Calculated properties

| compound | symmetry | case | measured | method | remark | result |
|---|---|---|---|---|---|---|
| ZrSe2Cl2 | C2/m | - | - | rev-vdW-DF2 | - | calculated direct band gap 0.749 eV |
| K2NaRhF6 | Fm-3m | (110) surface, 8.9 Å film | - | HISS | - | calculated direct band gap 5.393 eV |
| ordered Ga0.5Al1.5NP | P3m1, #156 | (11-20) surface plane, 8.7 Å film | - | HISS | - | calculated direct band gap 2.326 eV |
| potassium cuprate(III) (KCuO2) | - | slab model of the (100) surface, about 9 Å thick, with Na for the outermost K | - | HISS | - | calculated direct band gap 3.493 eV |
| SiN2 | Pa-3 | (110) surface, 4.7 Å film | - | hybrid DFT (HSE06) | - | calculated direct band gap 1.275 eV |
| silver gallium telluride (AgGaTe2) | P2_1/c, #14 | (010) surface plane, 4.1 Å film | bulk AgGaTe2 (chalcopyrite, I-42d): band gap 1.32 eV (300 K) | hybrid DFT (HSE06) | - | calculated direct band gap 2.630 eV |
| ordered Li2S0.5Se0.5 | P4/mmm, #123 | - | - | DFT-PBEsol | - | calculated direct band gap 2.935 eV |
| MgCd2SSe2 | Imm2, #44 | - | - | LAK | - | calculated direct band gap 2.080 eV |
| ordered CuIn0.5Ga0.5SeTe | C2, #5 | (100) surface plane, 8.8 Å film | - | HISS+SOC | - | calculated direct band gap 2.039 eV |
| KNa2VO4 | - | slab model of the (100) surface, about 14 Å thick (on the ordered crystal's own axes) | - | DFT (r2SCAN) | - | calculated direct band gap 3.852 eV |
| calcium chloride (CaCl2) | - | slab model of the (101) surface, about 14 Å thick, with F for the outermost Cl | - | HISS | - | calculated direct band gap 6.546 eV |
| MgCd2Se3 | Imm2 | (010) surface, 19.2 Å film | - | HSEsol | - | calculated direct band gap 2.271 eV |
| CsHgBiF6 | P312, #149 | (11-20) surface plane, 12.5 Å film | - | HSE12+SOC | - | calculated direct band gap 5.463 eV |
| CdSiSb2 | - | slab model of the (110) surface, about 9 Å thick (on the ordered crystal's own axes), with Bi for the outermost Sb | - | hybrid DFT (HSE06) | - | calculated direct band gap 0.796 eV |
| ordered Cd0.25Hg0.5Zn0.25S | I-42m, #121 | (100) surface plane, 8.6 Å film | - | hybrid DFT (HSE06) | - | calculated direct band gap 1.971 eV |
| MgTe | Pmmn | - | MgTe (F-43m): band gap 3.6 eV | HISS+SOC | - | calculated direct band gap 3.350 eV |
| Ga3N2P | P31m | - | - | hybrid DFT (HSE06) | - | calculated direct band gap 1.161 eV |
| Sn2Te5 | C2/m | - | - | hybrid DFT (HSE06) | - | calculated direct band gap 0.938 eV |
| SbGaS2Te | Cc, #9 | (010) surface plane, 9.3 Å film | - | DFT (r2SCAN) | - | calculated direct band gap 1.246 eV |
| ordered Hf0.75Ti0.25S1.25Se0.75 | Cm, #8 | 2D sheet, 1 layer | - | HSE06+D3(BJ) | - | calculated direct band gap 1.284 eV; hole eff. mass (directional harmonic avg.) 0.285 m_0 |
| Ca2MgPAs | Cmc2_1, #36 | - | - | DFT-PBEsol | - | calculated direct band gap 1.455 eV |
| baryte (barium sulfate) | - | (001) surface plane, 3.6 Å film | - | hybrid DFT (HSE06) | - | calculated direct band gap 5.913 eV |
| CuGa2AsSe2 | Cmc2_1, #36 | (010) surface plane, 10.3 Å film | - | hybrid DFT (HSE06) | - | calculated direct band gap 1.638 eV |
| alumina (Al2O3) | P6_3/mmc, #194 | (10-10) surface plane, 5.2 Å film | bulk Al2O3 (α, R-3c): band gap 8.8 eV (300 K) | sX-LDA | - | calculated direct band gap 4.520 eV |
| YBO2Se | Cmc21 | (100) surface, 8.4 Å film | - | hybrid DFT (HSE06) | - | calculated direct band gap 3.645 eV |
| ScAsSe | Pnma, #62 | (001) surface plane, 4.5 Å film | - | hybrid DFT (HSE06) | - | calculated direct band gap 1.309 eV |
| In2SbBi | I-42d, #122 | (110) surface plane, 9.4 Å film | - | SCAN | - | calculated direct band gap 0.434 eV |
| CsAcSSe | R3m | - | - | DFT-PBEsol | - | calculated direct band gap 2.630 eV |
| ordered In0.2Al0.8N | I-4, #82 | (100) surface plane, 10.6 Å film | In0.2Al0.8N (alloy, P63mc): band gap 4.24 eV (film, along c, 300 K, spectroscopic ellipsometry) | HISS | - | calculated direct band gap 2.736 eV |
| Cs2AgGaCl6 | Fm-3m, #225 | (110) surface plane, 7.2 Å film | - | hybrid DFT (HSE06) | - | calculated direct band gap 3.698 eV |
| PtSe4 | P2_1/c, #14 | 2D sheet, 2 layers | - | HSE06+D3(BJ) | doubtful | calculated direct band gap 0.733 eV |
| RhNbO4 | I4_1md, #109 | - | - | hybrid DFT (HSE06) | - | calculated direct band gap 2.547 eV |